SevenNet-0 (machine-learned potential) run on Fe2Pt4Pd3 (C2/m) finished: ΔHf = -0.12 eV per atom
r2SCAN run on In6AsSb5 (Amm2) (remark: doubtful: it includes the strain energy of another functional's geometry) finished: ΔHf = -0.05 eV per atom
HSE06 run on Ba2SrCa (R3m) (remark: doubtful: it includes the strain energy of another functional's geometry) finished: ΔHf = 0.04 eV per atom
PBEsol run on LaZn4 (Cmcm) finished: ΔHf = -0.32 eV per atom [measured: formation enthalpy -162 kJ/mol (give or take 0.031, at 298 K, by solution calorimetry in tin)]
r2SCAN run on Sc3VRu4 (P4/mmm) finished: ΔHf = -0.56 eV per atom
r2SCAN run on VCu3O6 (Cmc21) finished: ΔHf = -1.29 eV per atom
r2SCAN+D4 run on Cs2Li3I5 (C2/m) (remark: doubtful: it includes the strain energy of another functional's geometry) finished: ΔHf = -1.72 eV per atom
MACE-MPA-0 (machine-learned potential) run on Ta2NbO6 (P42/mnm) finished: ΔHf = -2.72 eV per atom
r2SCAN run on Cs2ThI2Br4 (I4/mmm) finished: ΔHf = -2.09 eV per atom
BEEF-vdW run on Ru4NiAl5 (P4/mmm) (remark: doubtful: it includes the strain energy of another functional's geometry) finished: ΔHf = -0.68 eV per atom
r2SCAN+rVV10 run on La5ScAs2S (Cm) finished: ΔHf = -1.23 eV per atom
r2SCAN+SOC run on BaPt4Si4 (I4/m) (remark: doubtful: it includes the strain energy of another functional's geometry) finished: ΔHf = -0.85 eV per atom
rev-vdW-DF2 run on HfSeTe (P-3m1) finished: ΔHf = -1.08 eV per atom
MS1 run on Ba4MnCuSi6 (Fmm2) (remark: not the ground state; doubtful: it includes the strain energy of another functional's geometry) finished: ΔHf = -0.32 eV per atom
PET-OMat-S (machine-learned potential) run on Co2PtNi8 (C2/m) finished: ΔHf = -0.03 eV per atom
HSE06 run on Tl2ZnF4 (I4/mmm) finished: ΔHf = -2.09 eV per atom
r2SCAN-L run on Sb4As2Te3S (Cm) (remark: doubtful: it includes the strain energy of another functional's geometry) finished: ΔHf = -0.08 eV per atom
HSE06 run on LaAuAgGe2 (I-4m2) finished: ΔHf = -0.61 eV per atom
LDA run on PdGeBi (C2/m) (remark: doubtful: it includes the strain energy of another functional's geometry) finished: ΔHf = -0.18 eV per atom
BEEF-vdW run on IrRuRh3Pt2 (Cm) finished: ΔHf = 0.00 eV per atom
AM05 run on Na2YScSe4 (P2/m) finished: ΔHf = -1.62 eV per atom
SOGGA run on Hf2TiSnS4Se4 (C2/m) (remark: doubtful: it includes the strain energy of another functional's geometry) finished: ΔHf = -1.07 eV per atom
r2SCAN+D3(BJ) run on Mg2TeCl2 (R-3m) finished: ΔHf = -1.64 eV per atom
r2SCAN run on SrPt2SnAs (P21/m) finished: ΔHf = -0.85 eV per atom